DFT results

Compound & Symmetry & Case & Theory & Remark & Volume [Å³ per atom] & experiment \\
\hline
ZnHgMg2S4 & #160 & - & r2SCAN meta-GGA & - & 22.7 & - \\
RhYTe & #216 & -2.4% biaxial strain in the (111) plane & TM & - & 21.9 & - \\
W3Ti & #123 & - & AM05 & - & 15.6 & - \\
chalcopyrite ZGP & #122 & +1% biaxial strain in the (110) plane & HSE06 hybrid DFT & - & 20.4 & unstrained ZnGeP2 (I-42d): volume 20.05 Å³/atom (diffraction) \\
BaMgAsBr & P4/nmm & - & MACE-MPA-0 (machine-learned potential) & - & 30.4 & - \\
Mg6GeO8 & #225 & at 3 GPa & TPSS & - & 9.8 & - \\
RhMn & #221 & - & r2SCAN meta-GGA & not the ground state & 14.0 & volume 14.10 Å³/atom (diffraction) \\
Ti2PtAu & P4/mmm & - & optB86b-vdW & - & 15.8 & - \\
TlTeS & #1 & - & DFT (PBEsol) & - & 28.7 & - \\
LaYV2O8 & I-4m2 & at 6 GPa & TM & - & 13.7 & - \\
SiGe5 & #44 & - & HSEsol & - & 21.9 & - \\
AlNiCrTi & #216 & - & HSE06 hybrid DFT & - & 14.0 & - \\
ZrAgIn & P63/mmc & - & DFT (PBEsol) & - & 19.8 & - \\
ordered Sn2Se1.5S1.5 & #10 & - & HSE06+D3(BJ) & - & 23.2 & - \\
ordered Cd0.6Hg0.4S & #119 & - & PET-OMat-S (machine-learned potential) & - & 26.5 & - \\
CdAlZn4Ti6 & #12 & - & r2SCAN meta-GGA & doubtful & 16.0 & - \\
AlRu4Mo3 & #65 & - & SOGGA & - & 13.9 & - \\
chalcopyrite cadmium germanium phosphide & - & -1% biaxial strain in the (001) plane & DFT-LDA & - & 21.6 & unstrained CdGeP2 (I-42d): volume 22.15 Å³/atom (diffraction) \\
CuIr2Ta & #139 & - & DFT (PBEsol) & - & 14.3 & - \\
ordered RbCl0.25Br0.75 & #221 & +1.2% uniaxial strain along [110] & BEEF-vdW & - & 43.3 & - \\
Ru4La4Si3Ge & #107 & at 0.5 GPa & r²SCAN+SOC & - & 21.6 & - \\
MoCr2Nb2Ta & #65 & +2.4% biaxial strain in the (010) plane & TM & - & 15.6 & - \\
AlGa3AsSb2P & #6 & - & TM & doubtful: the cell isn't fully relaxed & 24.6 & - \\
AlPtTi & #194 & - & HSE06 hybrid DFT & - & 15.2 & - \\
Ga2Na5 & #166 & - & DFT (PBEsol) & - & 25.4 & - \\
AlIn3As2Sb2 & #156 & - & r2SCAN meta-GGA & - & 30.3 & - \\
Ir2As2TeSe & #4 & - & r2SCAN meta-GGA & - & 18.9 & - \\
Ag4Ni & #87 & - & PET-OMat-S (machine-learned potential) & - & 16.3 & - \\
PtPN & P213 & - & MACE-MPA-0 (machine-learned potential) & - & 12.8 & - \\
Mo3Ta & #63 & - & r²SCAN+SOC & - & 16.1 & - \\
ZnMgSi2Sb4 & #82 & - & PET-MAD-S 1.6 (machine-learned potential) & - & 28.8 & - \\
CsCl-type rhodium aluminide & - & +1% uniaxial strain along [110] & DFT (PBEsol) & - & 13.2 & - \\